DFT results

[PBEsol] MnCu4S5 [I-4, no. 82], (100) surface plane, thickness t = 12.1 Å: work function = 5.54 eV
[LDA] MgCdHgS3 [P3m1, no. 156], Ga incorporated on the Hg sublattice (Ga_Hg) (site 2 of 2), 1-in-6 replacement (remark: doubtful: the moment doesn't fit the electron count, so bands are partly filled on this k-mesh): net spin moment of the cell = 0.531 μB, largest spin moment on one atom = 0.048 μB
[PBEsol] Zr5Ge2Sb [Fmmm], neutral Sb-on-Ge antisite, 32-atom cell, from the pure elements: formation energy = 0.47 eV
[HSE06] Ti2Si [P6_3/mmc, no. 194] (remark: doubtful: it includes the strain energy of another functional's geometry): formation energy = -0.69 eV/atom
[HSE06] LuFe2 [P6_3/mmc, no. 194]: density of states within about 0.4 eV of the Fermi level = 0.650 states/eV per atom, spin polarisation near the Fermi level = -62.30 %, largest spin moment on one atom = 2.689 μB; vs expt.: LuFe2 (Fd-3m): ordered moment 1.7 μB (for Fe, by neutron diffraction)
[r2SCAN] Ba5Sr2Ca5 [C2/m, no. 12], Sc incorporated on the Sr sublattice (Sc_Sr), 1-in-6 replacement: density of states within about 0.4 eV of the Fermi level = 1.413 states/eV per atom
[PBEsol] laurionite-type SrHOI, (010) surface plane, thickness t = 10.5 Å: electron affinity = 1.76 eV
[HSE06] CuFeSb, (11-20)-oriented film, ≈8 Å thick, Cu → Pd substitution at the outermost Cu sites: calculated band gap = 0.00 eV
[r2SCAN] CoIn8 [P31m, no. 157], neutral vacancy on the In sublattice (V_In) (next to 1 Co and 8 In), cell size N_atoms = 27: density of states within about 0.4 eV of the Fermi level = 0.538 states/eV per atom
[OFR2] TaCr2 [Fd-3m, no. 227], Li incorporated on the Cr sublattice (Li_Cr), 1-in-16 replacement: density of states within about 0.4 eV of the Fermi level = 0.820 states/eV per atom
[r2SCAN] Ni3Si [Pm-3m], Re substituting for Si, 1 in 8: density of states within about 0.4 eV of the Fermi level = 0.631 states/eV per atom
[HSE06] K3F2Br [Immm], S substituting for Br, 1 in 5: calculated widest gap near the Fermi level = 3.069 eV, calculated gap between filled and empty levels = 1.912 eV, net spin moment of the cell = 1 μB, largest spin moment on one atom = 0.870 μB